Calculated properties

rev-vdW-DF2 predicts that trigonal ordered Ga0.875Al0.125Te0.25Se0.75 (P3m1, no. 156) has a volume per atom of 26 A^3/atom. HSE06 predicts that tetragonal MgMnCoPt (P-42m, no. 111) (+1% biaxial strain in the (100) plane) has a volume per atom of 15 A^3/atom. r2SCAN+D3(BJ) predicts that triclinic C2F6Hg2O6Se2 (P-1, no. 2) (at 1.5 GPa) has a volume per atom of 14 A^3/atom. r²SCAN predicts that orthorhombic Li2NbO3 (Immm, no. 71) has a volume per atom of 9 A^3/atom. r²SCAN predicts that trigonal ordered Cd0.5Hg0.5Se0.25Te0.75 (P3m1, no. 156) has a volume per atom of 34 A^3/atom. rev-vdW-DF2 gives monoclinic ordered Zr0.5Ti0.5SeS (P2/m, no. 10) (+0.75% biaxial strain in the (100) plane) a volume per atom of 22 A^3/atom. r²SCAN predicts that rhombohedral AgNi7 (R-3m, no. 166) has a volume per atom of 11 A^3/atom. r²SCAN gives trigonal Co6NiTa2Si2 (P3m1, no. 156) a volume per atom of 12 A^3/atom. r²SCAN predicts that tetragonal MgAg2ZrSe4 (I-4, no. 82) (+3.6% biaxial strain in the (001) plane) has a volume per atom of 28 A^3/atom. vdW-DF-cx predicts that orthorhombic CrS2 (Fmm2, no. 42) has a volume per atom of 16 A^3/atom. r²SCAN predicts that orthorhombic ordered NiGe1.5Si0.5 (Aem2, no. 39) has a volume per atom of 14 A^3/atom. r²SCAN predicts that gamma-Fe (-1.5% uniaxial strain along [110]) has a volume per atom of 12 A^3/atom. When unstrained Fe (Fm-3m) is measured, the volume is 11.89 Å³/atom (diffraction). PBEsol gives orthorhombic Li2InNiF8 (Cmmm, no. 65) (at 3 GPa) a volume per atom of 11 A^3/atom. rVV10 predicts that C6H3I3 (P212121) has a volume per atom of 18 A^3/atom. In the lab, it shows a volume of 18.62 Å³/atom (161 K, diffraction). PBEsol gives cubic CoIrAl (F-43m, no. 216) (spins parallel) a volume per atom of 15 A^3/atom. HSE12s gives tetragonal Ti3Ni4 (I4/mmm, no. 139) a volume per atom of 13 A^3/atom. In the lab, Ti3Ni4 (R-3) shows a volume of 13.03 Å³/atom (293 K, diffraction). PET-OMat-S (machine-learned potential) gives monoclinic Mn2Au4Ni3 (C2/m, no. 12) a volume per atom of 15 A^3/atom. r2SCAN+rVV10 predicts that trigonal V2CrS4Se2 (P3m1, no. 156) (remark: doubtful) has a volume per atom of 19 A^3/atom. PET-OMat-S (machine-learned potential) predicts that orthorhombic ordered InGaSn0.5Ge0.5Se3 (Amm2, no. 38) has a volume per atom of 24 A^3/atom. PET-OMAD-S (machine-learned potential) gives rhombohedral MgTiCl6 (R-3, no. 148) a volume per atom of 22 A^3/atom. MACE-MPA-0 (machine-learned potential) gives Pt2Ni (Cmcm) a volume per atom of 14 A^3/atom. r²SCAN gives monoclinic ordered Cs0.5Rb0.25K0.25CdSb (C2/m, no. 12) a volume per atom of 38 A^3/atom. HSE06+D3 gives monoclinic C5H5NO3S (P21/c, no. 14) a volume per atom of 10 A^3/atom. In the lab, it shows a volume of 10.26 Å³/atom (298 K, diffraction). BEEF-vdW predicts that Y5As4Te (Immm) has a volume per atom of 26 A^3/atom. PBEsol gives CoMoSe4 (P2/c) a volume per atom of 18 A^3/atom. MACE-MPA-0 (machine-learned potential) gives Sc6Mn3AlGa2C3 (C2/m) (-1.6% uniaxial strain along [100]) a volume per atom of 15 A^3/atom. r2SCAN+rVV10 predicts that triclinic C10H7N3 (P-1, no. 2) has a volume per atom of 10 A^3/atom. When it is measured, the volume is 10.56 Å³/atom (293 K, diffraction). PBEsol predicts that trigonal B6NP4As (P3m1, no. 156) (at 2.5 GPa) has a volume per atom of 11 A^3/atom. MACE-MPA-0 (machine-learned potential) predicts that trigonal VWCN (P3m1, no. 156) (-1.6% uniaxial strain along [1-100]) has a volume per atom of 9 A^3/atom. EAM (force field) gives Ti2W5 (Fmmm) (-0.75% biaxial strain in the (001) plane) a volume per atom of 16 A^3/atom. SevenNet-0 (machine-learned potential) predicts that monoclinic Ga4NAs3 (Cm, no. 8) (at 10 GPa) has a volume per atom of 18 A^3/atom. PBEsol predicts that monoclinic Sr3MoO6 (C2/m, no. 12) (at 5 GPa) has a volume per atom of 14 A^3/atom.